First-principles data

Compound; Space group; Case; Functional; Average volume per atom [Å^3/atom]; experimental value
Sn2GePb; Pm; -; PET-OMat-S (machine-learned potential); 35.0; -
W; Pm-3n; -; PBEsol; 16.0; volume 16.42 Å³/atom (diffraction)
CdTe; P6_422; +1% strain applied along the [0001] axis; Stillinger-Weber (force field); 32.6; unstrained CdTe (F-43m): volume 34.01 Å³/atom (diffraction)
Pt2CuAu; Fm-3m; -; PBEsol; 14.8; -
HfSi3C4; P3m1; at 3 GPa; SevenNet-l3i5 (machine-learned potential); 11.7; -
CaZn2P2; P-3m1; -; PBE+D3; 18.8; volume 19.31 Å³/atom (diffraction)
Mn2Fe3PdNi4; P4mm; -; PBE; 12.3; -
Hg4S2SeTe; P3m1; -; MACE-MPA-0 (machine-learned potential); 30.6; -
anatase TiO2; -; ε_biax = -3% in the (001) plane; CHGNet 0.3.0+D3(BJ) (machine-learned potential); 11.4; unstrained TiO2 (I41/amd): volume 11.17 Å³/atom (diffraction)
MgZn3O4; P3m1; ε_biax = +1.5% in the (0001) plane; PET-MAD-S 1.6 (machine-learned potential); 12.0; -
CuNbO3; Cc; -; PBEsol; 10.8; CuNbO3 (C2/m): volume 13.54 Å³/atom (diffraction)
Nb3VSe4Te4; P3m1; +3% biaxial strain in the (10-10) plane; PBE+D3(BJ); 23.2; -
TaWSSe3; P3m1; -1.5% strain applied along the [11-20] axis; PBE+D3(BJ); 19.7; -
B20 RuGe; P213; +3% biaxial strain in the (001) plane; PET-OMat-S (machine-learned potential); 15.0; -
Bi2AuCuS4; Pm; ε_biax = +1.5% in the (001) plane; PBEsol; 22.6; -
Mn2AuZn; P4/mmm; +2% strain applied along the [110] axis; PBEsol; 14.4; -
Ir2Se3Te; P3m1; -; LDA; 20.8; -
RuRhNiAl3; P4mm; -; MACE-MPA-0 (machine-learned potential); 13.1; -
2H-SiGe; -; -; SevenNet-l3i5 (machine-learned potential); 21.9; -
Ta2NbN3; R32; ε_biax = -1.6% in the (10-10) plane; LDA; 10.3; -
AlBP2; P-6m2; pressurized to 4.5 GPa; PBE+D3(BJ); 13.8; -
FeCoB2; Amm2; -2% strain applied along the [100] axis; SevenNet-0 (machine-learned potential); 7.9; -
In8Te3Se3S2; Pm; ε_biax = +2% in the (001) plane; SevenNet-l3i5+D3(BJ) (machine-learned potential); 31.8; -
CaSe2; I4/mmm; +2% strain applied along the [001] axis; PET-MAD-S 1.6+D3(BJ) (machine-learned potential); 26.5; -
In3GaP4; I-42m; -; r2SCAN; 20.0; -
Co2NiCu2; Imm2; -; MACE-MPA-0 (machine-learned potential); 11.3; -
MnFe2; Fmmm; ε_biax = -1.5% in the (001) plane; PET-OMat-S (machine-learned potential); 11.0; -
Y2InGaS6; P-6m2; pressurized to 6 GPa; LDA; 21.3; -
Sm2TiAlO6; P4/mmm; -; MACE-MPA-0 (machine-learned potential); 11.3; -
ZnO; F-43m; -; SevenNet-0 (machine-learned potential); 12.4; ZnO (P63mc): volume 11.90 Å³/atom (293 K, diffraction)
simple cubic Bi; -; -; PBEsol; 33.5; Bi (R-3m): volume 34.99 Å³/atom (4 K, diffraction)
Rb2AuAlF6; Fm-3m; -; PBEsol; 15.7; -